Computed values

| compound | symmetry | case | theory | volume [A^3/atom] | measured |
|---|---|---|---|---|---|
| Ni2PdIrSi4 | Pm | under biaxial strain of -1% in the (010) plane | PET-OMat-S (machine-learned potential) | 13 | - |
| ordered Ba0.5Sr0.5ZrO3 | P4/mmm | at 6 GPa | PET-OMat-S (machine-learned potential) | 14 | - |
| CdHgTe2 | P3m1 | - | PBEsol | 34 | - |
| Na2K2OCl2 | I4/mmm | - | SevenNet-l3i5 (machine-learned potential) | 28 | - |
| Zn3PbSe2Te2 | Cm | - | PBE+D3 | 29 | - |
| β-Sn3N4 | P6_3/m | under biaxial strain of -3% in the (0001) plane | PET-OMAD-S+D3(BJ) (machine-learned potential) | 16 | - |
| 4H-Si | P6_3/mmc | - | PET-OMat-S (machine-learned potential) | 20 | Si (Fd-3m): volume 20.02 Å³/atom (298 K, diffraction) |
| LuKS2 | R-3m | - | PET-MAD-S 1.6 (machine-learned potential) | 25 | volume 24.61 Å³/atom (301 K, diffraction) |
| Pb3SnTi2O9 | P4/mmm | - | PBE+U | 13 | - |
| cubic BaTiO3 | Pm-3m | -1.2% biaxial strain in the (111) plane | rSCAN | 13 | unstrained BaTiO3 (Pm-3m): volume 12.87 Å³/atom (diffraction) |
| Fe10PrTm | Pmmm | - | PBE | 14 | - |
| monoclinic TiLi2O3 | - | under biaxial strain of +1% in the (100) plane | PBE | 9 | unstrained TiLi2O3 (C2/c): volume 8.86 Å³/atom (diffraction) |
| Ta3CN2 | Pmm2 | - | SCAN | 12 | - |
| SnZnPd2La2 | Pc | under biaxial strain of -2.4% in the (100) plane | PET-OMAD-S (machine-learned potential) | 23 | - |
| Sn3HfSe8 | Pm-3m | - | PET-OMAD-S (machine-learned potential) | 25 | - |
| ordered AlP0.5As0.5 | P3m1 | - | LDA | 21 | - |
| ordered In0.5Ga0.5As0.75Sb0.25 | Cm | - | SevenNet-l3i5 (machine-learned potential) | 28 | - |
| SnCdO2 | P4mm | - | PBE+D3(BJ) | 17 | - |
| ordered In0.5Al0.5N | P3m1 | under biaxial strain of -1% in the (0001) plane | revPBE | 13 | - |
| PdPtSi2 | Pmn2_1 | uniaxial strain ε = -4.5% along [100] | PET-OMAD-S (machine-learned potential) | 15 | - |
| TiPt2Si | Pmc2_1 | - | PBE | 16 | - |
| Sn2Ge3 | Cm | - | r2SCAN | 28 | - |
| ordered PTe0.5Se0.5 | R-3m | - | PBEsol | 20 | - |
| WNi | Pmm2 | - | PBEsol | 13 | - |
| PbBaH6 | R-3m | at 8 GPa | PBEsol | 11 | - |
| ordered ZnS0.2Se0.6Te0.2 | Imm2 | - | Stillinger-Weber (force field) | 23 | - |
| TiSn2Se6 | P-3m1 | - | PBE+rVV10L | 25 | - |
| FeB | Cmcm | - | PBEsol | 8 | FeB (Pnma): volume 8.23 Å³/atom (300 K, diffraction) |
| 4H-SiC | - | initial space group P63mc, form 2 | non-SCC DFTB (tight binding) | 11 | SiC (R3m): volume 10.36 Å³/atom (diffraction) |
| rocksalt VN | - | - | rev-vdW-DF2 | 9 | volume 8.82 Å³/atom (293 K, diffraction) |
| MgGeN2 | P3m1 | - | RPBE | 13 | - |
| Nb4CN3 | Fmm2 | - | MACE-MPA-0 (machine-learned potential) | 11 | - |